First-principles data

Eu2W3O12 (C2/c) by r2SCANh -> spin moment of Eu 5.92 μB
yttrium nickel borocarbide (YNi2B2C) (I4/mmm, No. 139) by PBE0 -> Debye temperature 534 K [measured: Debye temperature = 525 K (body-centred tetragonal borocarbide, single crystal, from elastic constants, resonant ultrasound spectroscopy)]
calcium metavanadate (CaV2O6) (C2/m, No. 12) by HSEsol -> lattice constant a 10.399 Å, lattice constant b 3.606 Å, lattice constant c 7.086 Å, cell angle β 102.05 degrees [measured: a = 10.063, b = 3.674, c = 7.04 Å (powder, synchrotron X-ray diffraction, on the paper's own axes)]
CsYCdSe3 (Cmcm, No. 63) by r2SCANh -> calculated band gap 3.26 eV [measured: optical gap = 2.54 eV (for light along the 11.1 Å axis, at an unstated temperature, by optical absorption, on a single crystal)]
MnPd (Pm-3m, No. 221) by AM05 -> spin moment of Mn 3.60 μB [measured: MnPd (P4/mmm): ordered moment = 4.4 μB (for Mn, neutron diffraction)]
KI (Fm-3m), on the r2SCAN+rVV10 structure by r2SCAN+rVV10 with independent particles and r2SCAN+rVV10's gap, at 589 nm -> refractive index 1.80, birefringence 0.000 [measured: refractive index = 1.6313 (at 1770 nm, 311 K)]
HgCl2 (Pnma) by DFT (PBEsol) (remark: it relaxed far from the starting structure) -> lattice constant a 13.637 Å, lattice constant b 6.177 Å, lattice constant c 4.007 Å [measured: a = 12.776, b = 5.986, c = 4.333 Å (on the paper's own axes)]
tistarite (dititanium trioxide) by r2SCAN+D3 -> lattice constant a 5.081 Å, lattice constant c 13.707 Å [measured: a = 5.16, c = 13.57 Å]
orthorhombic aluminium tungstate by r2SCAN+rVV10 -> cohesive energy 6.53 eV per atom
CdI2-type manganous iodide by DFT-LDA (remark: in its own antiferromagnetic order) -> net magnetic moment 0.00 μB per atom
hexagonal Sc3In by r2SCAN+D4 -> lattice constant a 6.381 Å, lattice constant c 5.198 Å [measured: a = 6.42, c = 5.18 Å (X-ray diffraction)]
europium diselenide (EuSe2) (I4/mcm, No. 140) by AM05 -> lattice constant a 6.255 Å, lattice constant c 7.534 Å [measured: a = 6.396, c = 7.859 Å (tetragonal, single crystal, 273 K, single-crystal X-ray diffraction)]
L21 Ni2MnIn by r2SCAN meta-GGA -> net magnetic moment 1.21 μB per atom [measured: saturation moment per atom = 1.1 μB (powder, ground-state spontaneous magnetisation)]
lithium zinc phosphide (LiZnP) (F-43m, No. 216), r2SCAN-optimized structure by G0W0 from PBE -> calculated least direct gap 2.42 eV
CrS (C2/c) by PBE0 -> calculated band gap 2.73 eV
CsTmZnTe3 (Cmcm, No. 63) by HSE06+D3 -> formation energy -1.27 eV per atom